Within HSE06, on the structure from r2SCAN+U, GeMnO5Ti (P-1) is found to have a clamped-ion dielectric permittivity ε(∞) of 4.14.

Within r²SCAN, ZnAl2GeSb4 (I-42m) is found to have a mean atomic volume of 29 Å³/atom.

Within HSE06, InRu2Ta (Fm-3m) is found to have a computed direct band gap of 0.47 eV.

CrMnN2 (P4/mmm) was studied in r²SCAN, where its enthalpy of formation equals -0.7 eV/atom.

Within r²SCAN, Mg3Ge2 (R-3c) is found to have an elastic shear modulus of 30 GPa and a Young's modulus E of 76 GPa.

Au2Hg3La (P6/mmm) was studied in r2SCAN, intrinsic part, bands filled at 300 K (remark: two meshes differ by 30), where its collinear spin Hall conductivity from r2SCAN with spins parallel to the spin current equals 31 ħ/e S/cm.

Within r²SCAN, Ag2Al4BiHg2SbTe6 (Pmm2) is found to have a mean atomic volume of 32 Å³/atom.

In the lab, KCuO2 (Cmcm) shows a volume of 17.33 Å³/atom (diffraction). KCuO2 (C2/m) was studied in r2SCAN+U, where its mean atomic volume equals 15 Å³/atom.